{"formula": "orthorhombic Mg₂InSbN₄", "sg": "Pmn2₁", "xc": "hybrid DFT (HSE06)", "calculated min. direct gap [eV]": 2.28}
{"formula": "rhombohedral NaInS₂", "sg": "R3̄m", "xc": "hybrid DFT (HSE06)", "calculated min. direct gap [eV]": 3.05, "calculated Eg^SOC [eV]": 2.83, "ρ [g/cm3]": 4.00, "E_compound − E_competing phases [meV atom⁻¹]": -58, "experimental value": "band gap = 2.3 eV"}
{"formula": "orthorhombic ZrP₄O₁₂", "sg": "Pbcn", "xc": "hybrid DFT (HSE06)", "calculated min. direct gap [eV]": 6.32}
{"formula": "wurtzite-stannite Cu₂CdSiS₄", "xc": "hybrid DFT (HSE06)", "calculated min. direct gap [eV]": 2.38, "experimental value": "band gap = 2.52 eV (powder, UV/Vis/NIR diffuse reflectance)"}
{"formula": "tetragonal Cu₂InAlS₄", "sg": "I4̄", "xc": "hybrid DFT (HSE06)", "calculated min. direct gap [eV]": 2.11, "calculated Eg^SOC [eV]": 2.10, "ρ [g/cm3]": 4.11, "E_compound − E_competing phases [meV atom⁻¹]": 3}
{"formula": "RbOCN", "sg": "Ima2", "xc": "hybrid DFT (HSE06)", "calculated min. direct gap [eV]": 6.24, "calculated Eg^SOC [eV]": 6.16}
{"formula": "zircon-type NbBO₄", "xc": "hybrid DFT (HSE06)", "calculated min. direct gap [eV]": 4.27, "calculated Eg^SOC [eV]": 4.24}
{"formula": "monoclinic Cu₂ZnSiSe₃S", "sg": "Cm", "xc": "hybrid DFT (HSE06)", "calculated min. direct gap [eV]": 1.78, "calculated Eg^SOC [eV]": 1.75, "ρ [g/cm3]": 4.92, "E_compound − E_competing phases [meV atom⁻¹]": 10}